We ran r2SCAN on Nb3CrN4 (niobium chromium nitride) [C2/m, no. 12] (remark: not the ground state) and found that its DOS within ~0.2 eV of E_F is 0.403 states/eV per atom, its spin polarisation in the vicinity of the Fermi level is 10.58 % and its max. atomic spin moment m_s is 2.228 Bohr magnetons.
We ran PBE+D3(BJ) on CuFePCl [Pmm2, no. 25] and found that its calculated bandgap is 0.00 eV.
When titanium orthosilicate (TiSiO4) [F-43m, no. 216] is calculated with PBE, the mass density is 1.850 g cm⁻³, the mean NN distance is 1.662 Å, the unit-cell parameter a is 7.951 Å and the ⟨d⟩ from the Ti site to its 4 NNs is 1.810 Å.
We ran PBEsol on Ga7AlP6Sb2 [Pm] (-3% biaxial strain in the (001) plane, other dimensions held) and found that its mean NN distance is 2.343 Å, its minimum distance from Al to its nearest neighbors is 2.286 Å and its longest Al bond length in the first coordination shell is 2.528 Å.
We ran PBEsol on hafnium zirconate (HfZrO4) [Pc, no. 7] and found that its unit-cell parameter a is 5.032 Å, its lattice constant b is 5.238 Å, its lattice parameter c is 5.053 Å, its mass density is 8.321 g cm⁻³, its mean NN distance is 2.065 Å and its conventional unit-cell parameter β is 90.20 °.
When zinc silicon nitride (ZnSiN2) [P3m1, no. 156] (+2.4% (0001) biaxial strain, out-of-plane dimension fixed) is calculated with PBE, the mean NN distance is 1.812 Å, the minimum distance from Zn to its nearest neighbors is 1.981 Å and the longest Zn bond length in the first coordination shell is 2.160 Å.
When Sc5B2N7 [C2/m, no. 12] is calculated with PBEsol, the volume is 10.8 Å^3/atom.
When CuIn2Se3Br [P1, no. 1] (-1% uniaxial deformation along [100]) is calculated with PBE, the volume is 29.3 Å^3/atom.
We ran PBEsol+U on TaRu2IrO8 (tantalum ruthenium iridium oxide) [Imm2, no. 44] (under an applied pressure of 10 GPa) and found that its DOS within ~0.4 eV of E_F is 0.473 states/eV per atom.
We ran SCAN on 211 MAX phase vanadium aluminium carbide ((0001) biaxial strain, ε = -1%) and found that its DOS within ~0.2 eV of E_F is 0.525 states/eV per atom.
We ran PBEsol on ZrSnTe4 [I-4] and found that its volume is 35.7 Å^3/atom.
We ran HSE06@PBE on BaPbO2 [Pma2] (+1% uniaxial strain along [100]) and found that its calculated lowest direct band-gap energy E_dir is 2.495 eV.
We ran PBE on tantalum(V) oxide (Ta2O5) [Cmmm, no. 65] (initial space group P2/m) and found that its volume is 13.8 Å^3/atom. Experimentally, Ta2O5 (Pmmm) has a volume of 12.73 Å³/atom (diffraction).
When Ru3Ir2Co intermetallic [P-3m1, no. 164] (-1.5% uniaxial deformation along [0001]) is calculated with r2SCAN, the total magnetic moment per atom is 0.38 μB/atom.
We ran HSE06 on cadmium(II) sulfide (CdS) [P63mc, no. 186] (in the CdSe lattice) and found that its calculated lowest direct band-gap energy E_dir is 1.918 eV. Measurements on unstrained CdS (P63mc) find a band gap of 2.4 eV (295 K).
When NaScMn4As4 (sodium scandium manganese arsenide) [C2/m, no. 12] is calculated with PBEsol, the calculated bandgap is 0.00 eV.
When Co7Ni intermetallic [Pmm2, no. 25] ((001) biaxial strain, ε = +1.5%) is calculated with PBEsol, the volume is 10.5 Å^3/atom.
When KSr2AsI2 [P-6m2, no. 187] is calculated with PET-MAD-S 1.6 (machine-learned potential), the volume is 38.1 Å^3/atom.
We ran PET-OMat-S (machine-learned potential) on Zr3Al3C5 (zirconium aluminum carbide) [P63/mmc, no. 194] ((10-10) biaxial strain, ε = -4.5%) and found that its volume is 11.5 Å^3/atom.
When ZrMoN2 (zirconium molybdenum nitride) [P-3m1, no. 164] is calculated with PW91 (remark: doubtful: it includes the strain energy of another functional's geometry), the enthalpy of formation is -1.08 eV per atom.
When a 2D slab of GST-124 (GeSb2Te4) is calculated with HSE06@PBE (remark: doubtful), the E_vac − E_CBM is 4.07 eV.
When cadmium selenogallate (CdGa2Se4) [Fd-3m, no. 227] is calculated with PBE, the volume is 24.4 Å^3/atom. Measurements on CdGa2Se4 (I-4) find a volume of 25.28 Å³/atom (diffraction).
We ran PET-OMat-S (machine-learned potential) on rhenium ditelluride (ReTe2) [P-3m1, no. 164] (remark: doubtful: it includes the strain energy of another functional's geometry) and found that its enthalpy of formation is 0.28 eV per atom.
When cubic rubidium fluosilicate [Fm-3m, no. 225] (uniaxial ε_[001] = +1%, ε_⊥ = 0) is calculated with PBE (remark: doubtful), the hole effective mass (harmonic mean over directions) is 8.236 m₀.